Calculated properties

Q: What does rev-vdW-DF2 give for Ga2SnBr8 (C2/m)?
A: The formation energy per atom is -0.78 eV per atom.

Task: estimate the r²SCAN+U result for MnCO3 (R32).
Answer: formation energy per atom -1.81 eV per atom
Experiment gives MnCO3 (R-3c) a formation enthalpy of -892 kJ/mol, or -1.85 eV/atom (298.15 K, Holland-Powell assessment of calorimetry and phase equilibria).

Q: What does DFT-HSE06 give for Ba₂Lu₂O₅ (Pmma, no. 51)?
A: The V/N is 17.3 Å3/atom.

Q: What does DFT-PBE give for RbCaCl3 (Pnma)?
A: The calculated bandgap is 5.40 eV.

Q: What does DFT-r2SCAN give for FrBHBr₃ (Pnma, no. 62)?
A: The electronic dielectric permittivity εel (r2SCAN meta-GGA) is 2.91.

Task: estimate the r²SCAN+U result for CrVO3F (P1).
Answer: magnetic moment per atom 0.67 μB per atom

Q: What does DFT-PBE give for Ge₃O₃(BO₃)₂ (R32, no. 155) (no spin)?
A: The formation energy per atom is -1.86 eV per atom.

Q: What does DFT-r2SCAN give for Li₂MgBi (F-43m, no. 216)?
A: The formation energy per atom is -0.30 eV per atom.

Task: estimate the DFT-PBE result for Ir₅Cd₂ZnB₂ (P4/mbm, no. 127).
Answer: magnetic moment per atom 0.00 μB per atom

Q: What does DFT-r2SCAN give for CuAu₃S₂ (R-3m, no. 166)?
A: The electronic dielectric permittivity εel (r2SCAN meta-GGA) is 6.87.

Task: estimate the DFT-r2SCAN result for Pa₄Ta₄N₁₁ (Pm, no. 6).
Answer: crystallographic density Dx 12.08 g/cm³, E_coh 7.32 eV per atom and DOS at the Fermi level 0.55 per eV per atom

Q: What does DFT-PBE give for BeAl₂Se₄ (I-4, no. 82)?
A: The magnetic moment per atom is 0.00 μB per atom.